First-principles data

Formula & Symmetry & Functional & Result & expt. \\
\hline
Rb5Sn2I3 & C2 & r2SCAN+rVV10 & total magnetic moment per atom 0.00 μB/atom & - \\
tetragonal NaPtBi intermetallic & P4/nmm, tetragonal & r²SCAN & enthalpy of formation -0.30 eV per atom & - \\
rhombohedral CaLaTi$_2$O$_6$ (calcium lanthanum titanium oxide) & R32, rhombohedral & r²SCAN & maximum local moment m$_{max}$ 0.20 μ_B; net magnetization 0.06 T; abs((N_↑ − N_↓)/(N_↑ + N_↓)) at E$_F$ 15 %; energy gain of the FM state over the most stable alternative spin configuration 5 meV per magnetic atom & - \\
rhombohedral AgSbCl$_6$ & R$\bar{3}$, rhombohedral & r2SCAN+rVV10 & mass per unit volume 3.70 g/cm³; energy relative to competing phases 16 meV/atom; cohesive energy per atom 2.60 eV per atom & - \\
orthorhombic LuIrSe$_3$ (lutetium iridium selenide) & Pnma, orthorhombic & HSE06 & calculated energy band gap 1.51 eV & - \\
tetragonal Cs$_2$MnO$_2$ (cesium manganese oxide) & I4/mmm, tetragonal & r2SCAN+rVV10 & energy relative to competing phases 149 meV/atom & - \\
rhombohedral LuTlOS & R$\bar{3}$m, rhombohedral & r2SCAN+rVV10 & enthalpy of formation -2.32 eV per atom & - \\
monoclinic Sc$_{16}$Ge$_7$Si$_6$ & P2/m, monoclinic & r²SCAN & mass per unit volume 4.03 g/cm³; energy relative to competing phases 188 meV/atom; cohesive energy per atom 4.84 eV per atom; density of states at the Fermi level 0.72 per eV per atom & - \\
orthorhombic Lu$_2$Ni$_2$Pb intermetallic & Cmmm, orthorhombic & r²SCAN & average volume per atom 19.6 A^3/atom & - \\
cubic NdMgZn$_2$ intermetallic & Fm$\bar{3}$m, cubic & PBE & enthalpy of formation -0.34 eV per atom & - \\
orthorhombic Tb$_3$O$_4$I & Cmcm, orthorhombic & PBE & average volume per atom 18.5 A^3/atom & - \\
TlFeO3 & Pnma & r2SCAN+U & maximum local moment m$_{max}$ 3.96 μ_B; net magnetization 0.00 T; energy gain of the FM state over the most stable alternative spin configuration -189 meV per magnetic atom & - \\
trigonal Ti$_2$Hg$_4$O (titanium mercury oxide) & P$\bar{3}$m1, trigonal & r²SCAN & average volume per atom 18.1 A^3/atom & - \\
tetragonal TiBrClF & P4$_2$mc, tetragonal & r2SCAN+rVV10 & average volume per atom 21.7 A^3/atom & - \\
hexagonal Fe$_3$B (iron boride) & P6$_3$22, hexagonal & r²SCAN & average volume per atom 10.9 A^3/atom & - \\
α-MoCl3 & C2/m & r2SCAN+rVV10 & average volume per atom 22.7 A^3/atom & volume = 22.22 Å³/atom (diffraction) \\